monoclinic ordered Cd0.5Zn0.5Se(010) [Cm] (t_film = 6.2 Å) was studied in HSE06 hybrid DFT, where its calculated VBM–CBM gap equals 2.92 eV. As measured, bulk Cd0.5Zn0.5Se (alloy, F-43m) has a band gap of 2.1 eV (experimental value quoted from Adachi's 2009 compilation).
Within HSE06@PBE, the (110) face of monoclinic In2Si2O7 (indium pyrosilicate) [C2/m] (t_film = 5.2 Å) is found to have a calculated VBM–CBM gap of 3.95 eV.
rhombohedral InBNSb(11-20) [R3m] (t_film = 3.6 Å) was studied in r2SCAN meta-GGA, where its surface energy σ equals 0.42 J/m².
orthorhombic Ba2CdAs2(100) [Cmc2_1] (t_film = 4.6 Å) was studied in r2SCAN meta-GGA, where its ionisation energy equals 2.56 eV.
A free-standing 2D crystal of rhombohedral ordered GaSe0.5S0.5 [R3m] (2-layer-thick film) was studied in PBE+D3(BJ), where its ⟨d_NN⟩ equals 2.419 Å, its separation of the outermost nuclei along the surface normal equals 12.60 Å and its avg. interlayer spacing equals 7.854 Å.
The (100) surface of Hf4ZrC5 [C2/m] (18.9 Å film) was studied in PET-MAD-S 1.6 (machine-learned potential), where its surface energy σ equals 4.04 J/m².
alpha-quartz silicon(IV) oxide was studied in PBEsol+D3(BJ), where its calculated VBM–CBM gap equals 5.50 eV. Experimentally, SiO2 (P3121) has a band gap of 8.9 eV (α-quartz).
Within DFT-LDA, C5Si7 [P3m1] is found to have a mean density of states in a window of roughly ±0.4 eV centred on E_F of 0.178 states/eV per atom.
Within HSE06@PBE, MgZnO2 [P3m1] is found to have a calculated lowest direct band-gap energy E_dir of 3.417 eV. When MgZnO2 (alloy, P63mc) is measured, the band gap is 4.5 eV (film).
A free-standing 2D crystal of tetragonal CdTeMoO6 [P-42_1m] (1L nanosheet) was studied in r2SCAN meta-GGA, where its ionisation energy equals 8.39 eV.
Within DFT-LDA, a free-standing 2D crystal of rhombohedral bismuth(III) iodide (2-layer-thick film) is found to have an ionisation energy of 6.68 eV. Measurements on BiI3 (R-3) find an ionisation energy of 6 eV (film, ultraviolet photoelectron spectroscopy).
Within HSE06 hybrid DFT, the (100) surface of chalcostibite CuSbS2 [Pnma] (12.0 Å film) is found to have a calculated lowest direct band-gap energy E_dir of 1.173 eV. In experiments on bulk CuSbS2 (orthorhombic chalcostibite, Pnma), the smallest direct gap is 1.41 eV (powder, UV-VIS-NIR diffuse reflectance).
A neutral Si vacancy in Ge3Si3N8 [P-6] (28-atom cell) was studied in DFT (PBE), where its average outward relaxation of the first-neighbor shell around the defect equals 0.126 Å and its maximum host-atom displacement Δr_max equals 0.251 Å.
Within vdW-DF-cx, orthorhombic Sr4PdPb(100) [Pmn2_1] (t_film = 8.0 Å) (remark: doubtful: it includes the strain energy of another functional's geometry) is found to have a surface energy σ of 0.73 J/m².
Within HSE06@PBE, rhombohedral NaAgClBr(11-20) [R3m] (t_film = 4.1 Å) is found to have an E_vac − E_CBM of 2.85 eV.
Within vdW-DF-cx, ilmenite cadmium metastannate [R-3] (remark: doubtful: it includes the strain energy of another functional's geometry) is found to have an E_f of -1.54 eV atom⁻¹.
rhombohedral YGaO3 [R32] was studied in revPBE, where its V/N equals 12.7 Å^3/atom.
Within SevenNet-l3i5+D3(BJ) (machine-learned potential), orthorhombic MgZn2O3(010) [Imm2] (t_film = 4.9 Å) is found to have a surface energy σ of 1.22 J/m².
InAl2P2As [P3m1] was studied in PBE0@PBE, where its calculated VBM–CBM gap equals 2.68 eV.
Within optB88-vdW, a neutral missing Te atom (v_Te) (next to 3 Sc) in a sheet of ScSbSeTe2 (35-atom host supercell, chemical potentials taken from the elemental phases) (remark: doubtful: it includes the strain energy of another functional's geometry) is found to have a formation enthalpy of 2.69 eV.
Within DFT (PBE), the (11-20) surface of hcp Fe [P63/mmc] (7.3 Å film) (remark: doubtful) is found to have an E_vac − E_F of 3.90 eV. Experiment gives Fe (Im-3m) a work function of 4.7 eV (approximate).
A neutral missing C atom (v_C) (site 6 of 7) in monoclinic W5Mo2C7 [Cm] (calculated in a cell of 42 atoms) was studied in r2SCAN meta-GGA, where its average outward relaxation of the first-neighbor shell around the defect equals 0.025 Å and its maximum host-atom displacement Δr_max equals 0.048 Å.
rhombohedral lanthanum oxide fluoride [R-3m] was studied in SevenNet-0 (machine-learned potential), where its E_f equals -3.88 eV atom⁻¹. In experiments on it, the formation enthalpy is -1211 kJ/mol (powder, 298 K, oxide melt drop solution calorimetry).
Within BLYP, rhombohedral ordered AlP0.75As0.25(11-20) [R3m] (t_film = 9.8 Å) (remark: doubtful: it includes the strain energy of another functional's geometry) is found to have a surface energy σ of 0.71 J/m².